Calculated properties

| compound | symmetry | case | method | remark | result | lab value |
|---|---|---|---|---|---|---|
| Ca2Au3InAl4 | P-4m2 | Ge substituting for In, 1 in 4 | WC | doubtful: it includes the strain energy of another functional's geometry | substitution energy -0.3 eV | - |
| tetragonal Ni3S4 | No. 141 | substitutional chromium impurity at the nickel site (Cr_Ni) (4-fold site), site fraction 1/12 | LAK | - | average DOS within approximately ±0.4 eV of the Fermi level 0.554 states/eV per atom | - |
| NbW3S2Se6 | Imm2 | Ga substituting for W (next to 6 Se), 1 in 6 | optB88-vdW | - | average DOS within approximately ±0.4 eV of the Fermi level 0.494 states/eV per atom | - |
| Cu3Nb2O8 | P-1 | Ru substituting for Cu (site 1 of 2), 1 in 6 | r2SCAN meta-GGA | not the ground state | theoretical maximum bandgap in the neighbourhood of the Fermi energy 0.717 eV; theoretical energy of the lowest unoccupied state relative to the highest occupied state 0.000 eV | Cu3Nb2O8 (P-1): band gap = 2.5 eV (film, 145 nm, 295 K, UV-vis absorption edge) |